Simulation summary

half-Heusler NiHfSi, at 4 GPa / DFT (PBE) (remark: without LO-TO splitting) / top optical phonon 311 cm-1
TiZrGe2 in Pmmn, no. 59 / PET-OMat-S (machine-learned potential) (remark: without LO-TO splitting) / top optical phonon 287 cm-1
CdHg4Te5 in Imm2 / DFT (PBEsol) (remark: without LO-TO splitting) / top optical phonon 147 cm-1; vs experimental value: Hg0.8Cd0.2Te (alloy, F-43m): highest zone-centre phonon = 151.5 cm⁻¹ (film, 300 K, far-infrared reflectivity)
CuAlSe2 in R-3m / PBE+D3(BJ) (remark: without LO-TO splitting) / top optical phonon 378 cm-1
InGaSe3 in R32 / DFT (PBEsol) (remark: without LO-TO splitting) / top optical phonon 214 cm-1
wurtzite CdTe in P63mc / Stillinger-Weber (force field) (remark: without LO-TO splitting) / top optical phonon 204 cm-1; vs experimental value: CdTe (F-43m): highest zone-centre phonon = 141 cm⁻¹ (Raman scattering)
SnGeS2 in Cm, no. 8 / PET-OMat-S (machine-learned potential) (remark: without LO-TO splitting) / top optical phonon 240 cm-1
Ti2SrBaO6 in Pmm2, no. 25 / DFT (PBEsol) (remark: without LO-TO splitting) / top optical phonon 717 cm-1
CdCl2-type NiCl2 in R-3m, no. 166 / DFT-LDA (remark: without LO-TO splitting) / top optical phonon 281 cm-1
Ge2SeTe in P4/mmm, no. 123, at 0.5 GPa / PET-MAD-S 1.6 (machine-learned potential) (remark: without LO-TO splitting) / top optical phonon 92 cm-1
rutile GeO2, at 12 GPa / vdW-DF-cx (remark: without LO-TO splitting) / top optical phonon 875 cm-1; vs experimental value: GeO2 (rutile, P42/mnm) at ambient pressure: highest zone-centre phonon = 870 cm⁻¹ (single crystal, B2g, Raman)
PtS2 in P-3m1, no. 164, -0.8% uniaxial strain along [1-100] / DFT-LDA (remark: without LO-TO splitting) / top optical phonon 354 cm-1; vs experimental value: PtS2 (P-3m1): highest zone-centre phonon = 343 cm⁻¹ (film, Raman)
anatase (TiO2) / Buckingham (force field) (remark: without LO-TO splitting) / top optical phonon 825 cm-1; vs experimental value: highest zone-centre phonon = 639 cm⁻¹ (anatase, powder, Raman)
RuBiO3 in R3m, no. 160 / SevenNet-0 (machine-learned potential) (remark: doubtful: it relaxed to a cell whose proportions differ from the given one's by over 8%; without LO-TO splitting) / top optical phonon 454 cm-1
TiHfPb2O6 in P4mm, no. 99 / MACE-MPA-0 (machine-learned potential) (remark: without LO-TO splitting) / top optical phonon 720 cm-1
W4NbTaTi2 in P2/m, no. 10 / PET-OMat-S (machine-learned potential) (remark: without LO-TO splitting) / top optical phonon 256 cm-1
Ti4SiGe3 in Cm, no. 8 / MACE-MPA-0 (machine-learned potential) (remark: without LO-TO splitting) / top optical phonon 318 cm-1
GaCu2Ag in F-43m, no. 216, on the lattice of AgCu2Al / DFT (PBEsol) (remark: without LO-TO splitting) / top optical phonon 194 cm-1
hcp Y / DFT (PBE) (remark: without LO-TO splitting) / top optical phonon 152 cm-1
In4Sb3N in P-43m, no. 215 / DFT (PBEsol) (remark: without LO-TO splitting) / top optical phonon 396 cm-1
Ba3Ge2 in P43212 / PBE+D3(BJ) (remark: without LO-TO splitting) / top optical phonon 178 cm-1
hcp Ru in P6_3/mmc, no. 194, -3% biaxial strain in the (10-10) plane / DFT (PBE) (remark: without LO-TO splitting) / top optical phonon 301 cm-1
Bi5SbTe6 in P3m1 / GFN1-xTB (tight binding) (remark: without LO-TO splitting) / top optical phonon 203 cm-1
NiAuMnGe in F-43m, no. 216 / MACE-MPA-0 (machine-learned potential) (remark: without LO-TO splitting) / top optical phonon 173 cm-1
GaIn2Sb3 in I-4m2, no. 119 / DFT (PBEsol) (remark: without LO-TO splitting) / top optical phonon 198 cm-1
B20 FeSi / SevenNet-0 (machine-learned potential) (remark: without LO-TO splitting) / top optical phonon 400 cm-1; vs experimental value: highest zone-centre phonon = 454 cm⁻¹ (cubic B20, single crystal, 4 K, far-infrared reflectivity)
Al2Se2ClBr in Pmm2, no. 25, -2.4% biaxial strain in the (001) plane / PBE+D3(BJ) (remark: without LO-TO splitting) / top optical phonon 397 cm-1
GaSe, two-dimensional (2D) nanosheet, +1.5% uniaxial strain along a shortest lattice vector / DFT-LDA (remark: without LO-TO splitting) / top optical phonon 311 cm-1
Al2Sc2YN5 in R3m, no. 160 / DFT (PBE) (remark: without LO-TO splitting) / top optical phonon 690 cm-1
SbGa2AlP4 in P-4m2, no. 115 / GFN1-xTB (tight binding) (remark: without LO-TO splitting) / top optical phonon 385 cm-1
ScAlO3 in R3c, at 2 GPa / MACE-MPA-0 (machine-learned potential) (remark: without LO-TO splitting) / top optical phonon 705 cm-1
SnTe, sheet / PET-OMat-S (machine-learned potential) (remark: without LO-TO splitting) / top optical phonon 150 cm-1